Computed values

AlAgS2 (#115); DFT-HSE06; calculated VBM–CBM gap 2.69 eV [experiment: AlAgS2 (I-42d): band gap = 3.19 eV (single crystal, 300 K, thermoreflectance)]
AlZnLiF6 (#163); DFT-PBE; formation energy from the elements -2.99 eV/atom